| compound | symmetry | theory | volume [Å³ per atom] | experiment |
|---|---|---|---|---|
| ZrSn2CuN | P4/mmm | r2SCAN+SOC | 18.6 | - |
| CsAgAlF6 | No. 5 | DFT (PBEsol) | 18.4 | CsAgAlF6 (Pnma): volume 15.37 Å³/atom (diffraction) |